Computed values

Task: estimate the LDA result for ferroelectric LiTaO3 [R3c].
Answer: volume 10 Å³ per atom
When LiTaO3 (R3c) is measured, the volume is 10.57 Å³/atom (293 K, diffraction).

Q: What does PBE give for K2OS3Y2 [Pm] (remark: doubtful: it includes the strain energy of another functional's geometry)?
A: The energy of mixing from KYS2 and KYO2 in the R-3m structure is 54.25 meV/atom.

Q: What does revPBE give for a (11-20)-oriented CSnTeZn surface [R3m] (3.8 Å thick layer) (remark: doubtful: it includes the strain energy of another functional's geometry)?
A: The surface energy is 0.3 J/m².

Task: estimate the PBEsol result for In substituting for Ir in IrO2 [Pa-3] (1 in 8).
Answer: density of states within about 0.4 eV of the Fermi level 0.586 states/eV per atom

Q: What does PBE give for the (11-20) surface of BAlSb2 [R3m] (8.1 Å film)?
A: The ionization energy is 4.7 eV.

Q: What does PBE give for the (11-20) surface of Ga2PAs [P3m1] (5.9 Å film) (remark: doubtful: it includes the strain energy of another functional's geometry)?
A: The surface energy is 0.6 J/m².

Task: estimate the PBEsol+D3 result for a (010)-oriented As5GaIn4 surface [Imm2] (10.8 Å thick layer) (remark: doubtful: it includes the strain energy of another functional's geometry).
Answer: surface energy 0.7 J/m²

Q: What does LDA give for a sheet of skippenite (Bi2Se2Te) [R-3m] (N = 3 layers)?
A: The electron affinity is 5.1 eV.

Task: estimate the HSE06 result for a sheet of SSeZr [P3m1] (N = 2 layers) (remark: doubtful).
Answer: ionization energy 6.1 eV

Task: estimate the r²SCAN result for Br2InP2V [P-6m2].
Answer: density of states within about 0.4 eV of the Fermi level 0.527 states/eV per atom

Q: What does PBE give for GeMoSi [I4mm]?
A: The formation energy is -0.3 eV per atom.

Task: estimate the PBEsol result for a (111)-oriented Ag3Ni surface [Pm-3m] (4.6 Å thick layer) (remark: doubtful: it includes the strain energy of another functional's geometry).
Answer: surface energy 1.2 J/m²

Task: estimate the PBE result for a neutral germanium monovacancy in Ge2Pd2Sr [I4/mmm] (25-atom simulation cell).
Answer: mean outward shift of the defect site's first shell of neighbours 0.274 Å and largest shift of a host atom 0.333 Å

Q: What does HSE06@PBE give for a (11-20)-oriented Ca2ClSb surface [P3m1] (4.6 Å thick layer)?
A: The computed band gap is 2.0 eV.

Q: What does PBE give for a (11-20)-oriented Cl5K4Na surface [R-3m] (8.8 Å thick layer)?
A: The surface energy is 0.2 J/m².

Q: What does PBE+D3(BJ) give for S5Te3W4 [Cm]?
A: The computed widest gap near the Fermi level is 0.731 eV and the computed gap between filled and empty levels is 0.731 eV.

Task: estimate the LDA result for a sheet of WSTe [Cm] (2 layers) (remark: doubtful).
Answer: ionization energy 5.6 eV

Task: estimate the GFN1-xTB (tight binding) result for IrO8Ru3 [P2/m].
Answer: shear modulus (Hill average) 70.40 GPa and Young's modulus (Hill average) 185.7 GPa

Task: estimate the PBE result for a magnesium-for-silver substitution (site 2 of 2) in Ag3Cu3N2 [P-4m2] (sublattice concentration 1/12) (remark: doubtful).
Answer: net spin moment of the cell 0.017 μB and largest spin moment on one atom 0.000 μB

Task: estimate the PBE result for an arsenic-for-silicon substitution in orthorhombic platinum monosilicide [Pnma] (sublattice concentration 1/16) (remark: doubtful: it includes the strain energy of another functional's geometry).
Answer: substitution energy 1.2 eV

Q: What does PBEsol give for neutral nitrogen in an interstitial position in C2SiTa4Zn [P-6m2] (32-atom simulation cell)?
A: The largest shift of a host atom is 0.149 Å.

Task: estimate the PW91 result for O4TiV [Cmmm].
Answer: computed band gap 0.0 eV

Task: estimate the r²SCAN result for the (110) surface of PbSnTe2 [P4/mmm] (9.5 Å film).
Answer: electron affinity 3.7 eV

Task: estimate the PET-OMAD-S (machine-learned potential) result for AsGa4P3 [P-43m].
Answer: shear modulus (Hill average) 41.78 GPa, Young's modulus (Hill average) 105.4 GPa, energy of mixing from GaP and GaAs in the F-43m structure 4.981 meV/atom, Poisson's ratio (Hill average) 0.261, Vickers hardness (empirical estimate) 6.309 GPa and longitudinal speed of sound in a polycrystal 5.375 km/s